Experimentally, Y2O3 (Ia-3) has a volume of 15.07 Å³/atom (298 K, diffraction). At the PET-MAD-S 1.6 (machine-learned potential) level, Y2O3 (space group R-3c) shows a volume of 14.6 Å³/atom.